When triclinic zinc diphosphate (Zn2P2O7) (P1) is calculated with hybrid DFT (HSE06), the cell volume per atom is 14.6 A^3/atom. When Zn2P2O7 (C2/c) is measured, the volume is 11.02 Å³/atom (350 K, diffraction).

When tetragonal TmGaSi (I41md) is calculated with linear response in r2SCAN, the electron-phonon coupling parameter λ_el-ph is 0.20.

We ran DFT (r2SCAN) on tetragonal ZnAlON (110) (P41212) and found that its specific surface energy is 1.08 J/m^2.

When hexagonal tungstic oxide (WO3) (P63/m) is calculated with r2SCAN+U, the crystallographic density D_x is 6.24 g/cm³ and the energy relative to competing phases is 138 meV/atom. Measurements on WO3 (P21/c) find a density of 7.16 g/cm³ (specific gravity).

We ran r2SCAN+rVV10 on the (11-20) surface of La4BiPdSe3 (R3m) and found that its workfunction is 2.51 eV.

When tetragonal Ni2Cu3Be4Ga (P4/mmm) is calculated with DFT (r2SCAN), the net magnetization is 0.00 μB per atom.

We ran DFT (r2SCAN) on orthorhombic MgMnB4 (021) (Cmmm) and found that its specific surface energy is 2.22 J/m^2.

We ran DFT (r2SCAN) on NaInSn2P4 (I-4) and found that its modulus of rigidity is 21 GPa and its Young's modulus is 55 GPa.

We ran r2SCAN+rVV10 on monoclinic ZnIn2GeN4 (Pc) and found that its cell volume per atom is 13.2 A^3/atom.

When cubic ScHfCo4 (F-43m) is calculated with PBEsol, at 300 K with vibrations, the atomic volume at 300 K with phonon contributions (PBEsol) is 12.94 A^3/atom.

We ran r2SCAN+rVV10 with the gap of HSE06, with independent particles on orthorhombic Zn3Ru8Te19 (Cmc21) and found that its film extinction coefficient at 365 nm is 2.29 and its Re(ñ) of the film at 365 nm is 4.17.

When Na3BaCa3 (P-6m2) is calculated with DFT (r2SCAN), the crystallographic density D_x is 1.78 g/cm³, the energy relative to competing phases is 47 meV/atom, the atomisation energy per atom is 1.61 eV/atom and the total density of states (TDOS) at E_F is 0.78 per eV per atom.